DFT results

Compound & Space group & Case & Method & Computed band gap E$_{g}$ [eV] & experiment \\
\hline
Ti2NbMoS8 & Pmm2 & +2% uniaxial strain along [100] & hybrid DFT (HSE06) & 0.00 & - \\
TaW$_{3}$S$_{4}$Se$_{4}$ & Imm2, No. 44 & biaxially strained by -2.4% in the (010) plane & HISS & 0.00 & - \\
LaFeSnN & P4/nmm, No. 129 & magnetic moments reversed on every other (100) plane & hybrid DFT (HSE06) & 0.00 & - \\
Tl$_{2}$YBiS$_{4}$ & Cmmm, No. 65 & P2/m ordering, 62% unlike pairs & hybrid DFT (HSE06) & 0.00 & - \\
Na$_{3}$BrI$_{2}$ & Cm, No. 8 & atomic ordering with P1 symmetry & MVS & 5.02 & - \\
HfZrC2 & P-6m2 & - & revTPSS & 0.00 & - \\
NbW$_{3}$Se$_{6}$Te$_{2}$ & P-6m2, No. 187 & uniaxially strained by -0.8% along [1-100] & HSE06+D3(BJ) & 0.00 & - \\
BiAs$_{2}$InSe$_{2}$Te$_{4}$ & Pm, No. 6 & biaxially strained by +1.5% in the (001) plane & r²SCAN+rVV10 & 0.27 & - \\
TiFe2Ga & Fm-3m & - & DFT (PBEsol) & 0.00 & - \\
Cd$_{2}$HfTiO$_{6}$ & R3, No. 146 & uniaxially strained by -3% along [0001] & DSH & 5.51 & - \\
ZrSn2Se6 & P-31c & on the lattice of ZrSn2S6 & MVS & 0.58 & - \\
NbAlF$_{3}$ & Pm-3m, No. 221 & in the unit cell of NbInF$_{3}$ & DFT (PBEsol) & 0.00 & - \\
C$_{7}$F$_{5}$N & Pc, No. 7 & - & HSE06+D3 & 4.86 & - \\
Sn$_{2}$TiO$_{4}$ & P4$_{2}$/mbc, No. 135 & - & DD-RSH-CAM & 2.25 & band gap = 1.5 eV (powder, surface photovoltage spectroscopy) \\
RhSn$_{2}$ & I4/mcm, No. 140 & biaxially strained by -1% in the (001) plane & DFT (r2SCAN) & 0.00 & unstrained RhSn2 (C16, I4/mcm): band gap = 0 eV (a metal, no gap) \\
Sr$_{2}$AgO$_{2}$Cl & R-3m, No. 166 & - & DD-r²SCANH & 5.31 & - \\
NbV$_{2}$S$_{5}$Se & P3m1, No. 156 & - & hybrid DFT (HSE06) & 0.00 & - \\
Ti$_{2}$SnZrS$_{8}$ & P3m1, No. 156 & - & DFT (LDA) & 0.22 & - \\
wurtzite CdSe & - & +4.5% shear deformation between [11-20] and [0001] & PBE0-1/3 & 2.65 & unstrained CdSe (hexagonal, P63mc): band gap = 1.8 eV \\
Sn$_{4}$PbCdSe$_{6}$ & C2/m, No. 12 & - & hybrid DFT (HSE06) & 0.47 & - \\
Hf2TaPdSi4 & Pmm2 & - & r²SCAN-L & 0.00 & - \\
GaAl$_{2}$B$_{2}$As$_{5}$ & R3m, No. 160 & - & GW (G0W0 from r²SCAN) & 1.05 & - \\
Sc$_{2}$C & P-3m1, No. 164 & biaxially strained by -2.25% in the (0001) plane & HSEsol & 0.00 & - \\
LuNiPb & P63mc & - & AM05 & 0.00 & - \\
Sc5SiTe4 & I4/m & +4.5% biaxial strain in the (001) plane & hybrid DFT (HSE06) & 0.00 & - \\
FeNi5As & P4/mmm & at 5 GPa & hybrid DFT (HSE06) & 0.00 & - \\
YCu$_{7}$O$_{12}$ & Im-3, No. 204 & - & PBEsol+DMFT & 0.00 & - \\
BaSrBi4O12 & C2/m & - & hybrid DFT (HSE06) & 2.71 & - \\
Co2Ga2Se5 & P-3m1 & on the lattice of Mn2Ga2Se5 & hybrid DFT (HSE06) & 0.00 & - \\
LiYI$_{4}$ & P-1, No. 2 & - & HSE06+D3 & 3.50 & - \\
Pb$_{2}$HgS$_{2}$Cl$_{2}$ & C2/m, No. 12 & biaxially strained by +2% in the (001) plane & hybrid DFT (HSE06) & 3.02 & - \\
AgZr$_{3}$C$_{2}$ & P6$_{3}$/mmc, No. 194 & in the unit cell of CdZr$_{3}$C$_{2}$ & DFT (PBEsol) & 0.00 & - \\